Task: estimate the HSE06 hybrid DFT result for Pb2TiF8 (C2/m) (on the lattice of Sn2TiF8).
Answer: calculated band gap 4.30 eV

Task: estimate the DFT (PBEsol) result for Li4TiSnO6 (C2/m).
Answer: average high-frequency dielectric constant 4.303 and n_avg (long-wavelength limit, mean over directions) 2.074

Q: What does DFT-LDA give for B6Sb5P (P31m) (+1.5% shear strain between [11-20] and [0001])?
A: The calculated smallest direct gap is 1.153 eV.

Q: What does HSE06 hybrid DFT give for BaAg2Si2 (I4/mmm)?
A: The average DOS within approximately ±0.2 eV of the Fermi level is 0.317 states/eV per atom.

Task: estimate the r2SCAN meta-GGA result for Y6NbSe12 (R-3).
Answer: average DOS within approximately ±0.4 eV of the Fermi level 0.489 states/eV per atom

Q: What does PET-OMat-S+D3(BJ) (machine-learned potential) give for Li4CuNBrCl (Imm2) (biaxial ε∥ = +0.5%, (010) plane)?
A: The E(ε) − E(0) is 0.363 meV atom⁻¹ and the mean in-plane stress σ∥ (positive = tensile) is 0.712 GPa.

Q: What does r²SCAN+rVV10 give for LaCo2SnSi (I4mm)?
A: The volume per atom is 18.0 Å3/atom.

Task: estimate the Tersoff (force field) result for ZnO (P3m1) (+1.2% biaxial strain in the (0001) plane).
Answer: volume per atom 11.9 Å3/atom
When unstrained ZnO (P63mc) is measured, the volume is 11.90 Å³/atom (293 K, diffraction).

Task: estimate the HISS result for Ga4Al3Sb7 (R3m).
Answer: volume per atom 28.6 Å3/atom

Task: estimate the optB88-vdW result for Sc3RuAl3Sn2 (P-62m) (remark: doubtful: it includes the strain energy of another functional's geometry).
Answer: heat of formation -0.61 eV/atom

Q: What does HSE06 hybrid DFT give for AuIn (I41/amd)?
A: The lowest zone-center optical phonon frequency (negative if imaginary) is 35.54 cm-1.

Task: estimate the DFT-LDA result for zirconium(IV) telluride (R-3m) (+2.4% strain along the [11-20] axis, no transverse cell relaxation).
Answer: calculated band gap 0.00 eV

Q: What does PET-OMat-S (machine-learned potential) give for Zr2InN (P6_3/mmc) ((0001) in-plane biaxial strain of +1.5%, no out-of-plane cell relaxation)?
A: The lowest zone-center optical phonon frequency (negative if imaginary) is 56.94 cm-1.

Q: What does DFT (PBEsol) give for Al2GaSbAs2 (P1)?
A: The average electron effective mass is 0.08 mₑ.

Q: What does PET-OMat-S (machine-learned potential) give for half-Heusler NaZnSb (F-43m)?
A: The heat of formation is -0.26 eV/atom.

Task: estimate the r2SCAN meta-GGA result for SrPdBr6 (R-3m).
Answer: directionally averaged hole effective mass (harmonic mean) 2.005 mₑ